First-principles data

## Sc4In2O (I4/mmm)
r2SCAN meta-GGA results
net spin moment: 0.00 μB per atom

## MgHgSi2P4 (I-4, No. 82), wavelength: 1550
HSE06 with independent particles, at long wavelengths results
long-wavelength refractive index (HSE06-IPA): 2.94
static-limit birefringence Δn(0) at the HSE06 independent-particle level: 0.055

## spinel zinc ferrite (Fd-3m, No. 227)
r²SCAN+U results
volume per atom: 10.8 Å³/atom
expt.: volume 10.74 Å³/atom (diffraction)

## W3Al2Si4 (C2)
r2SCAN meta-GGA results
net spin moment: 0.00 μB per atom

## K2Cd2Ge2O7 (P-31m)
PBE0 results
remark: without LO-TO splitting
top zone-centre optical mode: 894 1/cm

## Fe7Co (Im-3m)
r2SCAN meta-GGA results
formation energy from the elements: -0.06 eV/atom

## CaCu2O2 (P41212, No. 92), (100) facet
r2SCAN meta-GGA results
IP: 3.68 eV

## Li7NbO6 (P1, No. 1)
r2SCAN meta-GGA results
bulk modulus K: 99 GPa

## Fe3O2(O2)3 (R-3)
r²SCAN+U results
bulk modulus K: 133 GPa

## Nb4CoSi (P4/mcc, No. 124)
linear response in r²SCAN results
total EPC strength: 0.73

## O3-NaScO2 (R-3m), (10-14) surface
r2SCAN meta-GGA results
surface energy per unit area: 0.88 J m-2

## Sr4Se3 (R-3m, No. 166)
r2SCAN meta-GGA results
root-mean-square Fermi speed ⟨v_F²⟩^(1/2): 2.77 10⁵ m/s
plasma frequency ω_p along a: 1.23 eV
intraband plasma frequency for b-axis polarisation: 1.23 eV
plasma frequency ω_p along c: 0.50 eV

## Zr5AlSn2 (I4/mcm, No. 140), (111) facet
r2SCAN meta-GGA results
surface energy per unit area: 1.71 J m-2

## Mg2NF (I41/amd, No. 141)
r2SCAN meta-GGA results
net spin moment: 0.00 μB per atom

## Li3Mn2Cl8 (C2/m, No. 12)
r²SCAN+U+rVV10 results
bulk modulus K: 26 GPa

## Hf2FeAl3 (R-3m, No. 166)
r2SCAN meta-GGA results
shear modulus μ: 99 GPa
elastic modulus: 237 GPa

## CsZn4P3 (P4/mmm, No. 123), (102) facet
r²SCAN+rVV10 results
surface energy per unit area: 0.52 J m-2

## Li2PdO3 (C2/m, No. 12)
HSE06 hybrid DFT results
volume per atom: 8.9 Å³/atom

## antiperovskite Y3InC, (310) facet
r2SCAN meta-GGA results
workfunction: 2.91 eV

## Sc4ZrN5 (Immm, No. 71)
r²SCAN with the coupling to phonons results
γ (r2SCAN): 4.17 mJ/(mol K²)

## AlS (aluminum monosulfide) (R3m, No. 160)
HSE06 hybrid DFT results
calculated E_gap: 2.23 eV

## ZrRhCu2 (Pmmn, No. 59), (100) facet
r²SCAN+rVV10 results
workfunction: 4.48 eV

## CdInPSe (Pmn21, No. 31)
HSE06 hybrid DFT results
calculated E_g (direct): 1.39 eV

## CaBi2Te4 (R-3m, No. 166)
phonons at Γ and the response to a field (r²SCAN+rVV10) results
total (electronic + ionic) dielectric constant passed to AMSET: 36.7
effective POP energy: 16 meV

## CdSbO3 (R3, No. 146)
HSE06 hybrid DFT results
calculated E_g (direct): 3.09 eV

## Al11Se16 (P-4m2, No. 115), (110) facet
r2SCAN meta-GGA results
surface energy per unit area: 0.24 J m-2

## AlNbO4 (aluminum niobate) (P2/c, No. 13)
r2SCAN meta-GGA results
calculated density: 5.07 g/cm^3
ΔE vs. competing phases: 15 meV atom⁻¹
atomization energy per atom: 6.64 eV/atom

## LiClO4 (lithium perchlorate) (Cmcm, No. 63), (011) facet
r²SCAN+rVV10 results
surface energy per unit area: 0.30 J m-2

## GaAlO3 (Pna21, No. 33)
r²SCAN+rVV10 results
formation energy from the elements: -2.73 eV/atom

## BiGaS3 (P21/m, No. 11)
AMSET without the carriers' screening of phonons (r²SCAN's bands fitted to HSE06's, with spin-orbit coupling) results
ratio of the maximum n-type power factor along the best axis to the worst-axis power factor at the same carrier concentration (AMSET, 600 K): 15.7
electrical conductivity σ calculated with AMSET for 10¹⁹ cm⁻³ electron doping at 600 K: 13 S/cm

## ScSi (scandium monosilicide) (Pnma, No. 62)
r2SCAN meta-GGA results
calculated density: 3.36 g/cm^3
ΔE vs. competing phases: 6 meV atom⁻¹
atomization energy per atom: 5.21 eV/atom
DOS at E_F: 0.45 per eV per atom
expt.: ScSi (CrB type, Cmcm): density 3.36 g/cm³

## ZrGe2O6 (P42/mnm, No. 136), temperature: 900, bands: hse06, carriers: holes, doping: 19
strained cells' levels (r²SCAN, without spin-orbit coupling) results
hole deformation potential Ξ_h: 0.7 eV